Compound & Symmetry & Case & experiment & Method & Mean atomic volume [Å³/atom] \\
\hline
A-type yttrium oxide & - & - & Y2O3 (Ia-3): volume = 14.87 Å³/atom (diffraction) & GGA-PBEsol & 13.3 \\
CaKBr$_{2}$I & Pmma, orthorhombic & - & - & MACE-MPA-0 (machine-learned potential) & 40.7 \\
Zn$_{5}$Mg$_{3}$O$_{8}$ & Cm, monoclinic & -1.5% (100) biaxial strain & - & rigid-ion Morse (force field) & 11.7 \\
Ge$_{3}$SeTe$_{2}$ & C2/m, monoclinic & under 2 GPa & - & PET-OMat-S (machine-learned potential) & 24.7 \\
zinc-blende gallium arsenide & F$\bar{4}$3m, cubic & +1.6% strain applied along the [110] axis & unstrained GaAs (F-43m): volume = 22.59 Å³/atom (diffraction) & GGA-PBE & 23.9 \\
lutetium tantalate & P$\bar{4}$m2, tetragonal & - & LuTaO4 (P2/c): volume = 11.92 Å³/atom (diffraction) & GGA-PBE & 11.3 \\
ceria (CeO$_{2}$) & Fm$\bar{3}$m, cubic & - & volume = 13.20 Å³/atom (diffraction) & GGA-PBEsol & 13.2 \\
AlGaNP & R3m, rhombohedral & under 10 GPa & - & WC & 14.2 \\